Experiment gives LaNi12B6 (Cmc21) a volume of 10.37 Å³/atom (diffraction). Calculations on LaNi12B6 (R-3m, #166) with SevenNet-0 (machine-learned potential) yield a cell volume per atom of 10.3 A^3/atom. With HSE06, we obtain for Ga2Al5P4As3 (R3m, #160) a cell volume per atom of 21.4 A^3/atom. In the lab, LiCrO2 (R-3m) shows a volume of 8.76 Å³/atom (diffraction). Calculations on LiCrO2 (lithium chromite) (C2/m, #12) with rigid-ion Morse (force field) (remark: doubtful: it relaxed to a cell whose proportions differ from the given one's by over 8%) yield a cell volume per atom of 8.8 A^3/atom. With r2SCAN+SOC, we obtain for VIr3Ga2 (P4/mmm, #123) (at 5 GPa) a cell volume per atom of 13.5 A^3/atom. Calculations on AgInSeTe (R3m, #160) (under biaxial strain of -1.2% in the (0001) plane) with r2SCAN yield a cell volume per atom of 30.9 A^3/atom. Calculations on NiPd2In3 (P3m1, #156) with SevenNet-l3i5 (machine-learned potential) yield a cell volume per atom of 19.5 A^3/atom. With PET-OMat-S (machine-learned potential), we obtain for Ti2Ag5 (I4/mmm, #139) (under uniaxial strain of +1.5% in the [100] direction) a cell volume per atom of 17.7 A^3/atom. Calculations on Ti2NbCoSi4 (Pmmm, #47) with LDA yield a cell volume per atom of 13.3 A^3/atom. With PBEsol, we obtain for BaIn6Al2 (P4/mmm, #123) a cell volume per atom of 25.8 A^3/atom. Calculations on AgPbOBr (P4/nmm) (at 4 GPa) with rVV10 yield a cell volume per atom of 23.3 A^3/atom. Calculations on RuAg3Cu4 (P2/m, #10) with SevenNet-0 (machine-learned potential) yield a cell volume per atom of 14.7 A^3/atom. Calculations on ordered Hf0.75Zr0.25O2 (I-42m, #121) with PET-OMAD-S (machine-learned potential) yield a cell volume per atom of 10.9 A^3/atom. As measured, unstrained LaGa2 (P6/mmm) has a volume of 23.71 Å³/atom (diffraction). Calculations on LaGa2 (P6/mmm) (+1% uniaxial strain along [1-100]) with PET-OMat-S (machine-learned potential) yield a cell volume per atom of 24.3 A^3/atom. With rev-vdW-DF2, we obtain for Bi3SbTe6 (R3m, #160) a cell volume per atom of 34.2 A^3/atom. With MACE-MPA-0 (machine-learned potential), we obtain for TiRuAl2 (F-43m, #216) a cell volume per atom of 14.8 A^3/atom. Calculations on Pd5Ag (C2/m, #12) (under biaxial strain of -2% in the (001) plane) with EAM (force field) yield a cell volume per atom of 14.7 A^3/atom. With MACE-MPA-0 (machine-learned potential), we obtain for Zn2InAl3O8 (Cm, #8) a cell volume per atom of 10.8 A^3/atom. Calculations on Hf5In2N3 (R-3m, #166) with PBEsol yield a cell volume per atom of 15.4 A^3/atom. With optB88-vdW, we obtain for Cr2ZnN (P6_3/mmc, #194) a cell volume per atom of 10.7 A^3/atom. With SG4, we obtain for InAl2GaSb3As (Pm) (+2% biaxial strain in the (001) plane) a cell volume per atom of 29.2 A^3/atom. Measurements on Sr3SiO (Pnma) find a volume of 25.54 Å³/atom (diffraction). With vdW-DF-C09, we obtain for cubic antiperovskite Sr3SiO (Pm-3m, #221) a cell volume per atom of 24.9 A^3/atom. With HSE06, we obtain for CaZrSeO6 (P312) a cell volume per atom of 12.9 A^3/atom. Calculations on Hf2MnNi3 (R-3m, #166) (parallel spins) with PBEsol yield a cell volume per atom of 13.5 A^3/atom. With r2SCAN, we obtain for TaNbV2O6 (R3, #146) (nonmagnetic calculation) a cell volume per atom of 10.6 A^3/atom. With PBEsol, we obtain for In4Ga2AlP7 (R3m, #160) (under uniaxial strain of +1% in the [1-100] direction) a cell volume per atom of 23.2 A^3/atom. Calculations on Rb2Sc2Bi2Te (I4/mmm) with r2SCAN yield a cell volume per atom of 38.7 A^3/atom. With HSE06, we obtain for Li4UO5 (I4/m, #87) a cell volume per atom of 9.9 A^3/atom. With PBEsol, we obtain for Ga7P6Sb (R3m, #160) a cell volume per atom of 21.2 A^3/atom. Calculations on Pd2Co3Pt2Ni (I-4m2, #119) (under biaxial strain of +0.75% in the (100) plane) with PET-OMat-S (machine-learned potential) yield a cell volume per atom of 13.4 A^3/atom. With PBEsol, we obtain for Rb2Al2Se3S (P1) a cell volume per atom of 30.2 A^3/atom. With HSE06, we obtain for Sr2AsI (R-3m) a cell volume per atom of 36.3 A^3/atom. Calculations on Na2Sb2TeSe3 (P1, #1) with r2SCAN yield a cell volume per atom of 29.0 A^3/atom.